With PBE+D3(BJ), we obtain for monoclinic GeSSe in P2_1/m, No. 11 a density of 4.893 g/cm³, a mean distance to the nearest neighbour of 2.462 Å, a lattice constant a of 5.858 Å, a lattice constant b of 3.506 Å, a lattice constant c of 6.070 Å and a β of the conventional cell of 90.65 °. As measured, GeSSe (α) has a density of 4 g/cm³.
With LDA, we obtain for hexagonal Na3Sb in P63/mmc (+2.4% biaxial strain in the (11-20) plane) a theoretical band gap of 0.21 eV. In experiments on Na3Sb (hexagonal, Na3As type, P63/mmc), the band gap is 1.1 eV (n-type).
With LDA, we obtain for rhombohedral InGaAsSb in R3m, No. 160 (+1.5% uniaxial strain along [11-20], other dimensions held) an energy relative to the unstrained cell of 1.831 meV/atom and a uniaxial stress, positive in tension of 1.452 GPa.
Calculations on trigonal ordered AlAs0.5Sb0.5 in P3m1, No. 156 with LDA yield a bulk modulus of 63 GPa.
Calculations on NiAs-type molybdenum mononitride in P6_3/mmc, No. 194 (+1% biaxial strain in the (0001) plane) with r2SCAN yield a density of states within about 0.2 eV of the Fermi level of 0.441 states/eV per atom and a mean Fermi velocity of 7.234 10⁵ m/s.
Calculations on orthorhombic ZrNiSi2 in Pmn2_1, No. 31 (+1.6% biaxial strain in the (001) plane) with PBE yield a volume of 14.8 Å³ per atom.
With PBEsol, we obtain for monoclinic Na3AlP2 in C2/c, No. 15 (-4.5% biaxial strain in the (001) plane, other dimensions held) (remark: doubtful: it relaxed to a cell whose proportions differ from the given one's by over 8%) a hole mass (harmonic mean over directions) of 1.401 m_e, an energy relative to the unstrained cell of 22.70 meV/atom and a mean in-plane stress, positive in tension of -3.569 GPa.
Calculations on hexagonal ordered Ni2Ge0.5Sn0.5 in P-6m2, No. 187 with AM05 yield a volume of 12.6 Å³ per atom.
Calculations on moschelite (HgI) in I4/mmm with HSE06@PBE yield a theoretical smallest direct gap of 2.600 eV.
Calculations on CrFe2B3 in Amm2 with PBEsol yield a volume of 8.0 Å³ per atom.
With PET-OMat-S (machine-learned potential), we obtain for tetragonal CePd2Ga2 in P4/nmm, No. 129 (-1.5% biaxial strain in the (110) plane) a volume of 19.4 Å³ per atom.
With revPBE, we obtain for a two-dimensional crystal of Sn3SSe5 (+1% biaxial strain in its plane) (remark: doubtful) a mean electron effective mass of 0.36 electron masses.
With optB88-vdW, we obtain for hexagonal NiS (nickel(II) sulfide) in P6_3/mmc, No. 194 (on the lattice of NiSe) a density of states within about 0.2 eV of the Fermi level of 0.870 states/eV per atom, a mean Fermi velocity of 2.972 10⁵ m/s and a largest spin moment on one atom of 0.000 μB. Measurements on unstrained NiS (NiAs type, P63/mmc) find an ordered moment of 1.66 μB (for Ni, 4.2 K, neutron diffraction).
Calculations on monoclinic Gd2GaAlO6 in C2/m, No. 12 with MACE-MPA-0 (machine-learned potential) yield a shear modulus (Hill average) of 71.56 GPa and a Young's modulus (Hill average) of 186.4 GPa.
Calculations on cubic PbVSe3 in Pm-3m, No. 221 with r²SCAN+rVV10 (remark: not the ground state; doubtful: it includes the strain energy of another functional's geometry) yield a formation energy of -0.41 eV per atom.
Calculations on smithsonite (zinc carbonate) (-3% biaxial strain in the (10-10) plane) with PBE yield an energy relative to the unstrained cell of 11.74 meV/atom.
Calculations on orthorhombic ordered Mg0.5Hg0.5F2 in Cmmm, No. 65 (+0.8% biaxial strain in the (100) plane) with CHGNet 0.3.0 (machine-learned potential) yield a volume of 14.6 Å³ per atom.
Calculations on tetragonal Fe4CoNi3 in I4/mmm, No. 139 with SevenNet-0 (machine-learned potential) yield an elastic constant C44 of 82.07 GPa.
With CHGNet 0.3.0 (machine-learned potential), we obtain for tetragonal CaTa2O6 (calcium metatantalate) in P4_2/mnm, No. 136 a volume of 12.9 Å³ per atom. As measured, CaTa2O6 (Pnma) has a volume of 12.41 Å³/atom (diffraction).
With r2SCAN, we obtain for monoclinic ordered Hf0.25Ti0.75O2 in Cm, No. 8 (-2% biaxial strain in the (100) plane) a theoretical smallest direct gap of 3.372 eV.
With PBE, we obtain for orthorhombic Sc2Mn4Al3C3 in Cmcm, No. 63 a theoretical gap between filled and empty bands at the mesh's k-points, which can be wider than the band gap (0 if under 0.1 eV) of 0.00 eV.
Calculations on monoclinic MnSiCO in Cm, No. 8 with revTPSS yield a hole mass (harmonic mean over directions) of 1.136 m_e and a largest spin moment on one atom of 4.151 μB.
With PBE, we obtain for monoclinic MgHfSi2O7 in C2, No. 5 (remark: without LO-TO splitting) a highest zone-center phonon frequency of 1106 cm⁻¹.
With PBE, we obtain for HfTa3O8 in R-3 (at 4.5 GPa) a volume of 10.7 Å³ per atom.